DFT results

compound  space group  case  functional  remark  result  experiment
KNbSe3  R-3  -  DFT-HSE06  -  theoretical band gap 1.64 eV  -
TaVGe  No. 69  -  DFT-HSE06  -  near-Fermi-level density of states (DOS, window half-width ≈ 0.2 eV) 0.405 states/eV per atom  -
In2Al3As3Bi2  No. 160  fixed In2Al3As3Sb2 cell  rSCAN  -  near-Fermi-level density of states (DOS, window half-width ≈ 0.2 eV) 0.089 states/eV per atom  -
CoCuAg8  No. 65  -  DFT-r2SCAN  not the ground state  frequency of the lowest Γ-point optical mode (negative values denote imaginary frequencies) 67.49 cm^-1  -
BaCdO2  No. 152  -  optPBE-vdW  -  volume 20.3 Å3/atom  BaCdO2 (Pnma): volume = 16.86 Å³/atom (diffraction)
Ca2Co3Au  No. 166  -  BLYP  -  net magnetization 0.59 Bohr magnetons per atom  -
Ba2Bi2O2TeS2  No. 12  -  DFT-HSE06  -  volume 27.7 Å3/atom  -
Ge7C  No. 38  -  DFT-HSE06  -  incompressibility 83 GPa  -
RbMgH2F  No. 123  +1.5% axial strain in the [110] direction  DFT-HSE06  -  theoretical lowest direct band-gap energy E_dir 4.928 eV; elastic strain energy 0.757 meV/atom; σ_uniaxial (tensile > 0) 1.157 GPa  -
KLi2Cu3P2  No. 166  -  DFT-PBEsol  -  elastic constant C44 39.23 GPa; VRH Poisson's ratio 0.254; isotropic aggregate VP 4.513 km s⁻¹; transverse acoustic velocity vT in polycrystalline form 2.592 km s⁻¹; Debye temperature ΘD from the average sound velocity 333.4 K  -
H4SnP2F2  No. 12  -3% (001) biaxial strain  DFT (LDA)  -  frequency of the lowest Γ-point optical mode (negative values denote imaginary frequencies) 40.71 cm^-1  -
PdAg7  No. 225  -  HISS  without LO-TO splitting  ω_max(Γ) 169 cm^-1  -